Computed values

At the rev-vdW-DF2 level, orthorhombic ordered SnS0.875Se0.125 (Fmm2) shows a theoretical band gap of 0.39 eV.
According to r2SCAN, zinc-blende CdTe (F-43m) (-2% biaxial strain in the (001) plane) has a theoretical band gap of 1.16 eV. Experimentally, unstrained CdTe (F-43m) has a band gap of 1.5 eV (bulk).
According to PBE, orthorhombic ordered W0.5Mo0.5O3 (Cmm2) (optimized from Cmm2 structure 2) (remark: doubtful: a label or description may not fit the structure that was computed) has a theoretical band gap of 1.27 eV.
At the PBE level, ZrCd2 (I4/mmm) (+1.5% biaxial strain in the (001) plane) shows a theoretical band gap of 0.00 eV.
At the r²SCAN+D4 level, 6H-carborundum (P63mc) (+2.4% (11-20) biaxial strain) shows a theoretical band gap of 2.11 eV. Measurements on unstrained SiC (6H, P63mc) find a band gap of 2.86 eV (300 K).
At the PBE0@PBE level, rhombohedral Hf3Sn3N8 (R3) shows a theoretical band gap of 2.92 eV.
At the HSE06@PBE level, orthorhombic Cs2Te (caesium telluride) (Fdd2) shows a theoretical band gap of 2.67 eV. In the lab, Cs2Te (Pnma) shows a band gap of 3.2 eV (p-type).
At the rSCAN level, orthorhombic In2Al2PBi3 (Pmm2) shows a theoretical band gap of 0.00 eV.
According to PBE+D3, monoclinic LaLuO3 (lanthanum lutetium oxide) (C2/m) ([010] axis strained uniaxially by -0.75%) has a theoretical band gap of 3.84 eV. Experimentally, unstrained LaLuO3 (perovskite, Pnma) has an optical gap of 5.6 eV.
At the PBEsol level, TiAl (Pnma) shows a theoretical band gap of 0.00 eV. Experimentally, TiAl (P4/mmm) has a band gap of 0 eV (metallic, no gap).
At the PBE level, α-trilithium nitride (+3% equibiaxial strain in (10-10), other strain components zero) shows a theoretical band gap of 0.91 eV. Experiment gives unstrained Li3N (P6/mmm) a band gap of 2.2 eV (300 K).
At the HSE06 level, monoclinic Hf2N2O (C2/c) shows a theoretical band gap of 3.23 eV.
At the HSE06@PBE level, monoclinic Sn2HfSiO8 (C2) (cell parameters taken from Sn2GeSiO8) shows a theoretical band gap of 4.73 eV.
At the PBE level, rhombohedral SnSSe (R3m) ([1-100] axis strained uniaxially by -1.6%) shows a theoretical band gap of 0.44 eV. In experiments on SnSSe (alloy, P-3m1), the band gap is 1.59 eV (nanostructure, diffuse reflectance).
According to PBE+D2, Na2HCl (R-3m) (+3% biaxial strain in the (0001) plane) has a theoretical band gap of 4.06 eV.
According to MS2, TaV6N7 (R-3) has a theoretical band gap of 0.00 eV.
According to LDA, tetragonal Si2GeC (P-4m2) has a theoretical band gap of 0.00 eV.
At the HSE06 level, tetragonal Cs2SnBr4Cl2 (I4/mmm) shows a theoretical band gap of 2.58 eV.
At the r2SCAN level, AlBN2 (P-3m1) shows a theoretical band gap of 2.49 eV.
At the WC level, rhombohedral ordered Ta0.5Nb0.5P (R-3m) (cell parameters taken from TaNbAs2) shows a theoretical band gap of 0.00 eV.
At the HSE06@PBE level, orthorhombic HgPdO2 (Pmna) (cell parameters taken from CdPdO2) shows a theoretical band gap of 1.25 eV.
At the WC level, rutile-type silicon dioxide shows a theoretical band gap of 5.74 eV. In the lab, it shows an optical gap of 8.75 eV (single crystal, 290 K, optical absorption threshold).
According to PBE, trigonal ordered In0.5Ga0.5N (P3m1) (+1% strain along [0001], no Poisson relaxation) (remark: doubtful: the gap is so narrow that the bands may be crossed or inverted) has a theoretical band gap of 0.07 eV. Experimentally, In0.5Ga0.5N (alloy, wurtzite, P63mc) has a band gap of 1.75 eV (film, 295 K, optical absorption).
At the HSE03 level, hexagonal CoTaSe2Te2 (P-6m2) shows a theoretical band gap of 0.00 eV.
At the PBE0@PBE level, Cd2MgZnS2Se2 (Fmm2) shows a theoretical band gap of 2.83 eV.
At the r2SCAN level, tetragonal Ba2CaCl6 (I4/mmm) shows a theoretical band gap of 5.34 eV.
According to WC, monoclinic PdIrSi2 (P21/m) has a theoretical band gap of 0.00 eV.
At the PBE level, Cd2WGeO6 (R3) shows a theoretical band gap of 1.45 eV.
At the HSE06 level, monoclinic ordered In0.5Al0.5P0.75As0.25 (Pm) (cell parameters taken from In2Al2P3Sb) shows a theoretical band gap of 1.53 eV.
According to HSE06@PBE, parascandolaite (potassium magnesium trifluoride) (+1% (001) biaxial strain) has a theoretical band gap of 9.41 eV.
At the LDA level, orthorhombic Cr2OSI2 (Pmm2) shows a theoretical band gap of 0.00 eV.
According to HSE06@PBE, vacancy-ordered double perovskite cesium hexachlorostannate(IV) has a theoretical band gap of 4.03 eV. Experimentally, it has an optical gap of 4.89 eV (powder, diffuse reflectance).